Computed values

compound  space group  system  functional  calculated band gap [eV]  measured
CdCu7  Fm-3m  at 10 GPa  LAK  0.00  -
Ga7P2N4Sb  R3m  -  DFT (r2SCAN)  0.00  -
MgGeZnSe3  P3m1  -  r2SCANh  0.65  -
Al2Ru  Fddd  -2% biaxial strain in the (001) plane  hybrid DFT (HSE06)  0.45  unstrained Al2Ru (Fddd): band gap = 0.3 eV (polycrystal, 95% dense, Arrhenius fit of resistivity above 500 K)
K2TeBrCl5  I4mm  -  GW (G₀W₀@r2SCAN)  3.98  -
AlGa2B2P5  R3m  -  DFT-PBEsol  0.44  -
Al2Se3S2  Cm  +1% uniaxial strain along [010]  hybrid DFT (HSE06)  2.74  -
W3Ni  Fm-3m  -  HSE03  0.00  -
AlCuZr  Imma  on the lattice of TiCuAl  DFT (r2SCAN)  0.00  -
PdPtCo2  Pmmm  -  DFT (LDA)  0.00  -
BiFeCu  P4/nmm  -  HISS  0.00  -
MgBaTe2  P4/mmm  -  DFT-PBEsol  0.00  -
MoCrSi3C5  R3m  -  vdW-DF2  0.00  -
C5H5Cl3Ti  P2_1/m  at 1 GPa  DD-RSH-CAM  5.44  -
MnPd4Ni  P-1  -  hybrid DFT (HSE06)  0.00  -
C4H8CuN2O4  P2_1/c  at 6 GPa  HSE06+D3  3.90  -
C3H5AuFN  P2_1/m  -  HSE06+D3  4.94  -
VZrHfSe6  P312  -  rev-vdW-DF2  0.00  -
MnCaBaO4  I4mm  +1% uniaxial strain along [001]  PBEsol+DMFT  1.30  -
V2ZrHfSe8  P2/m  at 2 GPa  PBEsol+DMFT  0.00  -
rocksalt ZrN  -  +2.25% shear strain between [001] and [110]  hybrid DFT (HSE06)  0.00  unstrained ZrN (NaCl type, Fm-3m): band gap = 0 eV (a metal, no gap)
Mg3Cd2S3Se2  Imm2  -  RS-DDH  3.27  -
Ba2MgUO6  Fm-3m  -  MGGAC  2.05  -
B20 NiSi  -  +4.5% shear strain between [001] and [110]  hybrid DFT (HSE06)  0.00  unstrained NiSi (Pnma): band gap = 0 eV (a metal, no gap)
CaIn5O8  F-43m  at 15 GPa  hybrid DFT (HSE06)  0.00  -
FeIrScB2  I-4m2  -  hybrid DFT (HSE06)  0.00  -
Cd4MgS2Se3  R3m  -  evGW0@PBEsol  1.71  -
Ba6K3SbAs2O3  C2/m  -  M06-SX  0.99  -
Hf2ZrSe4Te2  Cm  at 6 GPa  BEEF-vdW  0.00  -
VK2Cl3F  Immm  spins ferromagnetic  hybrid DFT (HSE06)  3.17  -
Cd2SiGeP3Sb  P1  on the lattice of Cd2SiGeP3As  TPSSh  1.28  -
CsLi2ICl2  I-42m  -  DD-PBE0  7.13  -